Simulation summary

Within r2SCAN meta-GGA, Ca$_2$MgH$_6$ in P$\bar{3}$m1 is found to have an energy of formation of -0.5 eV/atom. Within r2SCAN+rVV10, Cs₂PdI₄ in P4/mmm, no. 123 is found to have an energy of formation of -1.1 eV/atom. Within r2SCAN meta-GGA, ZrSBr in F$\bar{4}$3m is found to have an energy of formation of -1.7 eV/atom. Experiment gives PbO (Pbcm) a formation enthalpy of -217.3 kJ/mol (at 298 K). massicot (PbO) was studied in r2SCAN+rVV10, where its energy of formation equals -1.3 eV/atom. Within r2SCAN meta-GGA, KBaAg$_5$Al$_5$ in Amm2 is found to have an energy of formation of -0.2 eV/atom. ZrPtGa in Pnma was studied in r2SCAN meta-GGA, where its energy of formation equals -1.0 eV/atom. Within r2SCAN meta-GGA, UOS in P4/nmm is found to have an energy of formation of -2.8 eV/atom. Within r2SCAN+rVV10, Cs$_2$PdF$_6$ in Fm$\bar{3}$m is found to have an energy of formation of -2.4 eV/atom. Within r2SCAN meta-GGA, NaAu4Pb in F-43m is found to have an energy of formation of -0.2 eV/atom. Within GGA-PBEsol, NdAsO$_4$ in I4$_1$/amd is found to have an energy of formation of -2.4 eV/atom. YZr$_4$Si$_3$ in Cmcm was studied in r2SCAN meta-GGA, where its energy of formation equals -0.8 eV/atom. Within r2SCAN+rVV10, YVO$_4$ in I4$_1$/amd is found to have an energy of formation of -3.3 eV/atom. Within r2SCAN meta-GGA, CaSb$_2$O$_6$ in R3 (spin-restricted) is found to have an energy of formation of -2.0 eV/atom. Within r2SCAN meta-GGA, Rh$_2$HfSn in I4/mmm is found to have an energy of formation of -0.8 eV/atom. Within r2SCAN+rVV10, Ca$_2$Tl$_3$Bi$_3$ in Pmmm is found to have an energy of formation of -0.4 eV/atom. CaCoAlO$_4$ in P2$_1$/m was studied in r2SCAN meta-GGA, where its energy of formation equals -2.6 eV/atom.